DFT results

formula	space group	system	method	remark	result	measured
CTiZr	#216	-	DFT (r2SCAN)	-	ΔH_f -0.70 eV atom⁻¹	-
TiN on 2.9 nm HfO2 and 0.4 nm SiO2, cap plane with 1 Al and 1 Y, contact plane with 1 Pd and 1 Ru	-	-	Tsu-Esaki tunnelling with the PBEsol/HSE06 barrier and PBEsol band mass	-	log10 of the gate leakage current density -7.50 A/cm²	-
lead bismuth oxybromide	#63	(010)-oriented surface	r²SCAN+rVV10	-	depth of the valence band maximum below the vacuum level in semilocal DFT 6.66 eV; electron affinity E_ea calculated with a semilocal XC functional 4.41 eV	-
BeCo2O4	#164	-	DFT (r2SCAN)	-	ΔH_f -1.75 eV atom⁻¹	-
yttrium(III) telluride	#12	-	hybrid DFT (HSE06)	-	atomic volume 35.0 Å3/atom	-
NRuV	#156	-	r²SCAN+rVV10	-	calculated density 8.74 g/cm3; E_coh per atom 6.19 eV atom⁻¹; Fermi-level density of states 0.552 per eV per atom	-
ThIr4B4	P42/n	-	DFT (r2SCAN)	-	calculated density 14.71 g/cm3; decomposition energy (negative if stable) 6 meV per atom; E_coh per atom 7.21 eV atom⁻¹; Fermi-level density of states 0.30 per eV per atom	-
3-fold coordinated V_O with a neighboring Sc atom in HfO2 for Δμ(O) = −2 eV	-	-	VASP (PBEsol, Makov-Payne)	Fermi level 2 eV below the conduction edge	ΔE_form 2.07 eV	-
CsLaBe4N4	P4/nbm	-	r²SCAN+rVV10	-	calculated density 4.41 g/cm3; decomposition energy (negative if stable) -24 meV per atom; E_coh per atom 5.17 eV atom⁻¹	-
BaCRu3	#221	-	DFT (r2SCAN)	-	ΔH_f 0.62 eV atom⁻¹	-
Cu2P2Th	#129	-	DFT (r2SCAN)	-	atomic volume 16.4 Å3/atom	Cu2P2Th (P-3m1): volume = 18.18 Å³/atom (diffraction)
Ti3Ta2Ga2C4	R-3m	-	DFT (r2SCAN)	-	magnetic moment per atom 0.00 μB/atom	-
Cu2SiTe3	Cc	-	hybrid DFT (HSE06)	-	calculated lowest direct bandgap 0.95 eV	-
AlIr2La2	#15	(11-1)-oriented surface	RPBE	-	RPBE energy barrier for dissociative chemisorption of N2(g) 0.43 eV; DFT-RPBE N2 dissociation barrier relative to the adsorbed molecule 1.13 eV; E_TS for N2 dissociation in RPBE 0.43 eV; ΔE_ads of undissociated N2 at the RPBE level -0.70 eV; dissociative chemisorption energy of N2 with fragments on neighbouring sites at the RPBE level -0.16 eV	-
BCsN2Rb2	#139	-	hybrid DFT (HSE06)	-	calculated electronic band gap 2.66 eV	-
Se4TeTh	#36	-	optB86b-vdW	-	calculated density 5.88 g/cm3	-
HgKNa3O3	#129	-	DFT (r2SCAN)	-	calculated density 4.08 g/cm3; decomposition energy (negative if stable) 16 meV per atom; E_coh per atom 2.88 eV atom⁻¹	-
Sr2H3I	P-3m1	-	DFT (r2SCAN)	-	calculated lowest direct bandgap 3.24 eV	-
MgH2F4	Fdd2	(110) surface	r²SCAN+rVV10	-	γ_surf 0.45 J/m²	-
SrSnS2	P21/c	-	hybrid DFT (HSE06)	-	calculated lowest direct bandgap 2.00 eV	-
KNa2O4P	#121	-	DFT (r2SCAN)	-	calculated density 2.72 g/cm3; decomposition energy (negative if stable) -2 meV per atom; E_coh per atom 4.60 eV atom⁻¹	-
MgO/NiO/MgO/Pd(100) at +1.5% strain	-	-	VASP (PBE+U)	-	work function W 3.32 eV; ordering energy E_order 71.1 meV; work of separation W_sep 0.715 J/m²	-
zinc-blende indium arsenide	-	-	hybrid DFT (HSE06)	-	calculated electronic band gap 0.43 eV	band gap = 0.35 eV (cubic, 293 K)
zircon-type hafnium silicate	-	-	DFT (LDA)	-	calculated electronic band gap 5.42 eV	HfSiO4 (amorphous): band gap = 6.0 eV
Cs2SiF6 doped with tetravalent manganese and held at 7 GPa	-	-	VASP and PySCF (embedded CASSCF)	-	²E energy above the ground state 2.641 eV; ⁴T_2 Stokes shift 0.374 eV; photon energy of the emitted light 2.308 eV	-
barium uranate	#88	-	r²SCAN+rVV10	-	magnetic moment per atom 0.00 μB/atom	-
AlF6La	#12	-	r²SCAN+rVV10	-	calculated density 4.95 g/cm3; decomposition energy (negative if stable) 147 meV per atom; E_coh per atom 5.75 eV atom⁻¹	-
BP with 40% BAs, doped with 10^17.15 cm⁻³ Be, grown at 900 °C with anion share 0 and 10^−3 bar of hydrogen, annealed at 575 °C	-	-	VASP (PBEsol with hybrid band edges)	an upper limit	log10 of the compensating charge density in cm⁻³ 12	-
wolframite-type magnesium tungstate	#13	-	DFT (r2SCAN)	-	m_h* along the heaviest direction 4.85 m0; splitting between the top two valence bands at the VBM 0.21 eV; minimum interband spacing to the next-higher band over near-edge electron states 0.31 eV; minimum splitting between the top two valence bands near the VBM 0.00 eV	-
CsZrSnF7	P-1	element: F, temperature: 800, vacancies: 0	PET-MAD, by classical dynamics	-	log₁₀ D_tr of F in the defect-free crystal at 800 K (uMLIP-MD, value or upper bound) -5.30 cm²/s; log₁₀ σ_ion of F (value or upper limit, 800 K, perfect crystal, uMLIP-MD) -0.62 S/cm; F diffusion activation energy E_a (defect-free crystal, universal MLIP MD) 0.29 eV	-
La2MoO12Te3	#62	-	r²SCAN+D4	-	calculated density 5.70 g/cm3; decomposition energy (negative if stable) -10 meV per atom	-
TaTc2As	Fm-3m	-	DFT (r2SCAN)	-	magnetic moment per atom 0.00 μB/atom	-